Simulation summary

compound & symmetry & case & functional & remark & result & measured \\
\hline
SiC & P3m1 & -1.5% (0001) biaxial strain & DFT (PBE) & - & volume 10.2 Å³/atom & unstrained SiC (R3m): volume = 10.33 Å³/atom (diffraction) \\
CaHfMoO6 & F-43m & - & DFT (PBEsol) & - & volume 13.6 Å³/atom & - \\
NaBrF & I4/mmm & under an applied pressure of 3 GPa & DFT (LDA) & - & lattice constant a 3.319 Å; lattice constant c 18.06 Å; density 4.070 g/cm³; mean distance to the nearest neighbour 2.232 Å; shortest distance from Br to its first shell of neighbours 2.329 Å; longest distance from Br to its first shell of neighbours 2.377 Å & - \\
YScB$_2$O$_6$ & R$\bar{3}$ & +1% (0001) biaxial strain & DFT (PBE) & - & strain normal to the (0001) plane -1.133 % & - \\
ZrPt$_2$NiGe$_4$ & Pm & uniaxially strained by +1% along [010] & DFT (r2SCAN) & - & theoretical band gap 0.00 eV & - \\
OsSbSe & P21/c & - & PW91 & doubtful & mean electron effective mass 1.08 m_e & - \\
Tl$_2$BiSbTe$_4$ & C2/m & - & PET-MAD-S 1.6 (machine-learned potential) & without LO-TO splitting & highest zone-center phonon frequency 130 cm-1 & - \\
Ge$_3$Si & P$\bar{4}$m2 & uniaxially strained by -1% along [001] & rev-vdW-DF2 & - & volume 22.9 Å³/atom & - \\
Fe3PtPd4 & P4/mmm & - & MACE-MPA-0 (machine-learned potential) & - & volume 14.5 Å³/atom & - \\
LaTe$_2$ & P4/nmm & - & rVV10 & - & density of states within about 0.4 eV of the Fermi level 0.211 states/eV per atom & - \\
Sr$_2$Fe$_2$Al & C2 & - & DFT (PBE) & - & formation energy 0.28 eV/atom & - \\
zinc-blende InSb & F-43m & -1.5% biaxial strain in the (001) plane & DFT (r2SCAN) & - & volume 34.7 Å³/atom & unstrained InSb (F-43m): volume = 33.98 Å³/atom (diffraction) \\
LaAgOS & P3m1 & -1.6% (0001) biaxial strain & RPBE & - & theoretical smallest direct gap 0.207 eV & - \\
BaPCl & Cc & -3% (001) biaxial strain & HSE06@PBE & - & theoretical band gap 1.60 eV & - \\
CuSe & F-43m & - & DFT (PBEsol) & - & formation energy -0.10 eV/atom & CuSe (α, P63/mmc): formation enthalpy = -39.5 kJ/mol (298.15 K, direct synthesis calorimetry) \\
Mn$_3$Ag$_2$Cu$_5$ & P4/mmm & under biaxial strain of +1.6% in the (001) plane, other dimensions fixed & DFT (PBEsol) & - & density of states within about 0.2 eV of the Fermi level 0.583 states/eV per atom; spin polarisation near the Fermi level -48.60 %; largest spin moment on one atom 3.486 μB & - \\